First-principles data

compound  symmetry  system  functional  remark  result  expt.
C14H12O8S4  P-1, #2  uniaxial strain ε = +1% along [001]  DD-r²SCANH  -  calculated smallest direct gap 2.772 eV  -
AlNb4Mo5  P4/mmm, #123  -  HSE06 hybrid DFT  -  density of states within about 0.2 eV of the Fermi level 0.468 states/eV per atom  -
AgCr4MnSe8  F-43m  -  PET-OMat-S (machine-learned potential)  -  longitudinal speed of sound in a polycrystal 4.218 km/s; transverse speed of sound in a polycrystal 2.019 km/s; elastic Debye temperature 242.3 K  -
Cd5Zn2STe6  Cm  -  Stillinger-Weber (force field)  -  bulk modulus 50 GPa  -
AgAuZnSiS4  I-4, #82  -  HSE06 hybrid DFT  -  volume 20.8 Å³/atom  -
TaRuCoGa  F-43m  +2% biaxial strain in the (111) plane  LDA (VWN)  -  net magnetic moment 0.19 μB/atom  -
CoAg4Al3  R3m, #160  non-spin-polarized  N12  -  density of states within about 0.4 eV of the Fermi level 0.466 states/eV per atom  -
Zr5TaRu8Ga2  P2/m, #10  -  r2SCAN meta-GGA  -  density of states within about 0.4 eV of the Fermi level 0.279 states/eV per atom  -
Hf2ZrTiO8  C2/m  +1.5% biaxial strain in the (001) plane, other dimensions held  GAM  -  hole mass (harmonic mean over directions) 2.373 m_e  -
Zr2PtSi2  Immm, #71  -  DFT (PBEsol)  -  elastic Debye temperature 449.1 K  -
WCo  Pm-3m, #221  -  EAM (force field)  not the ground state  longitudinal speed of sound in a polycrystal 5.127 km/s; transverse speed of sound in a polycrystal 2.521 km/s; elastic Debye temperature 351.7 K  -
HfSi4C3Ge2  Imm2, #44  -  DFT-LDA  -  volume 14.4 Å³/atom  -
Mn4Fe4Ni  I4/mmm, #139  -  DFT (PBEsol)  -  calculated band gap 0.00 eV  -
Mg2Cd3SSe4  Imm2, #44  -  DFT (PBEsol)  -  formation energy -0.83 eV/atom  -
α-MoB2  P6/mmm, #191  +3% equibiaxial strain in (11-20)  PET-MAD-S 1.6 (machine-learned potential)  -  volume 9.2 Å³/atom  unstrained MoB2 (P6/mmm): volume = 8.27 Å³/atom (diffraction)
H-type La2Si2O7  -  uniaxial strain ε = -1.5% along [010]  r2SCAN meta-GGA  without LO-TO splitting  highest zone-center phonon frequency 1035 cm-1  -
Ag2ZnO4  Fd-3m  -  SevenNet-l3i5 (machine-learned potential)  -  formation energy -0.21 eV/atom  -
Rb5RhSO2  P4/mmm, #123  -  SevenNet-l3i5+D3(BJ) (machine-learned potential)  -  shear modulus (Hill average) 8.76 GPa; Young's modulus (Hill average) 23.51 GPa; elastic constant C11 43.38 GPa; elastic constant C12 8.48 GPa; elastic constant C13 15.22 GPa; elastic constant C33 65.97 GPa  -
MgAg2SnSe4  I-4, #82  -  HSE06 hybrid DFT  -  mean electron effective mass 0.14 m_e  -
Sc4PbTe3  Pm-3m, #221  -  WC  -  density of states within about 0.2 eV of the Fermi level 0.494 states/eV per atom  -
Sc2C  P-3m1  -  HSEsol  -  density of states within about 0.2 eV of the Fermi level 0.543 states/eV per atom; mean Fermi velocity 2.715 10⁵ m/s  -
HfZr3P4  P3m1, #156  -  r2SCAN meta-GGA  -  volume 18.5 Å³/atom  -
Hf2CSb  P63/mmc, #194  -  r2SCAN meta-GGA  -  volume 17.3 Å³/atom  -
C4H12Cl2CuN20  P4nc  -  rVV10  -  volume 10.1 Å³/atom  volume = 10.27 Å³/atom (294 K, diffraction)
NbRu4Al3  P4/mmm, #123  -  HISS  -  elastic constant C33 471.0 GPa; elastic constant C44 108.2 GPa; Poisson's ratio (Hill average) 0.272; longitudinal speed of sound in a polycrystal 7.000 km/s; transverse speed of sound in a polycrystal 3.915 km/s; elastic Debye temperature 543.5 K  -
Sn3Bi2Se3Te3  C2/m, #12  +2% equibiaxial strain in (010)  HSE06 hybrid DFT  -  density of states within about 0.4 eV of the Fermi level 0.211 states/eV per atom  -
chalcopyrite ZnSnAs2  I-42d  +1.6% uniaxial strain along [110]  DFT (PBEsol)  -  energy relative to the unstrained cell 1.588 meV/atom; uniaxial stress, positive in tension 1.322 GPa  -
Y3Ni2Hg3  P-62m  -  DFT-LDA  -  density of states within about 0.2 eV of the Fermi level 0.632 states/eV per atom  -
CaCu5-type LaNi5  -  -  PET-OMat-S (machine-learned potential)  -  volume 14.2 Å³/atom  volume = 14.46 Å³/atom (diffraction)
SrCa3Cu4  P3m1, #156  -  BLYP  -  density of states within about 0.2 eV of the Fermi level 0.563 states/eV per atom  -
Ga2SnSi3O11  P1, #1  -  HSE06+D3(BJ)  -  calculated smallest direct gap 4.428 eV  -
Cd5S4Se  R3m  -0.5% biaxial strain in the (0001) plane  DFT (PBEsol)  -  calculated smallest direct gap 0.639 eV  -